With DFT (r2SCAN), we obtain for cubic H6IrK2Na in No. 225 (-0.8% biaxial strain parallel to (110)) a density of 3.901 g/cm³, a mean distance to the nearest neighbour of 1.972 Å, a shortest distance from Ir to its first shell of neighbours of 1.680 Å, a longest distance from Ir to its first shell of neighbours of 1.681 Å and a strain normal to the (110) plane of 0.414 %.
Calculations on MgScPtAg in F-43m with M06-SX yield a theoretical band gap of 0.00 eV.
With DFT (r2SCAN), we obtain for cubic MoTiV2 in No. 216 (remark: doubtful) an electron-phonon coupling constant λ of 1.877 and an electrons' mean free path at 300 K of 1.105 nm.
Calculations on orthorhombic AlGa2InN3P in No. 25 with DFT (r2SCAN) yield a mean distance from P to its 4 nearest neighbours of 2.293 Å.
Calculations on tetragonal Au2GeY3 in No. 123 with DFT (PBEsol) yield a volume of 22.2 Å³ per atom.
Calculations on monoclinic P2V in No. 12 with PET-OMAD-S (machine-learned potential) (remark: without LO-TO splitting) yield a top optical phonon of 447 cm⁻¹.
As measured, Si (Fd-3m) has a volume of 20.02 Å³/atom (diffraction). Calculations on hexagonal diamond Si in P63/mmc with DFT (LDA) yield a volume of 19.8 Å³ per atom.
Calculations on FrLi3S2 in P-3m1 with r²SCAN+SOC yield an energy of formation of -1.17 eV per atom.
With r²SCAN+rVV10, we obtain for trigonal CdSnTe2 in No. 156 (+1.5% biaxial strain parallel to (0001)) a strain normal to the (0001) plane of -1.573 %.
Calculations on HfIrAuIn in F-43m with DFT (PBEsol) yield a lowest optical phonon at the zone centre (negative if imaginary) of 58.35 cm⁻¹.
Calculations on cubic Al3Ca in No. 225 with MS-B86bl yield an energy of formation of 0.08 eV per atom.
Calculations on ZnAlBO4 in I-4 (-1.6% biaxial strain in the (001) plane) with vdW-DF3-opt1 yield a volume of 10.1 Å³ per atom.
With hybrid DFT (HSE06), we obtain for beta-MoSi2 in P6222 (+2.4% biaxial strain in the (10-10) plane) a theoretical band gap of 0.57 eV.
With PBEsol+D3, we obtain for P3O4Br in P4/mmm a lowest optical phonon at the zone centre (negative if imaginary) of -367.5 cm⁻¹.
With DFT (r2SCAN), we obtain for CuHg2GaTe2S2 in P1 a highest zone-centre vibration of the computed cell of 320.3 cm⁻¹ and an energy of mixing from CuHg2GaTe4 and CuHg2GaS4 in the I-4 structure of 23.04 meV/atom.
Calculations on trigonal Au2Ga2Sn in No. 164 with DFT (PBEsol) yield a resistivity at 300 K of 19.0 μΩ cm.
With GFN1-xTB (tight binding), we obtain for B5N4As in I-4 a hole mass (harmonic mean over directions) of 0.807 m_e, a shear modulus (Hill average) of 247.8 GPa, a Young's modulus (Hill average) of 581.4 GPa, an elastic constant C11 of 603.4 GPa and an elastic constant C12 of 114.5 GPa.
With EAM (force field), we obtain for Ti3Mo2 in R-3m (+2% biaxial strain in the (0001) plane) a lowest optical phonon at the zone centre (negative if imaginary) of 162.7 cm⁻¹.
With PET-OMat-S (machine-learned potential), we obtain for rhombohedral C2N2TaZr3 in No. 166 (+3% biaxial strain parallel to (0001)) (remark: without LO-TO splitting) a top optical phonon of 612 cm⁻¹.
Calculations on triclinic LaO4Y in No. 1 with MS0 yield a hole mass (harmonic mean over directions) of 1.433 m_e and an energy of mixing from LaO2 and YO2 in the Amm2 structure of 11.99 meV/atom.
With DFT (r2SCAN), we obtain for orthorhombic BrClCuLi4N in No. 44 (+0.5% biaxial strain parallel to (010)) (remark: without LO-TO splitting) a top optical phonon of 743 cm⁻¹.
Calculations on tetragonal As2SnY in No. 123 with hybrid DFT (HSE06) (remark: doubtful: it includes the strain energy of another functional's geometry) yield an energy of mixing from SnAs and YAs in the Fm-3m structure of 98.89 meV/atom.
With DD-r²SCANH, we obtain for tetragonal F5K2MoO in No. 107 a largest spin moment on one atom of 0.566 μB.
With PET-OMAD-S (machine-learned potential), we obtain for hexagonal GeIr3Pt3Si2 in No. 189 a volume of 14.3 Å³ per atom.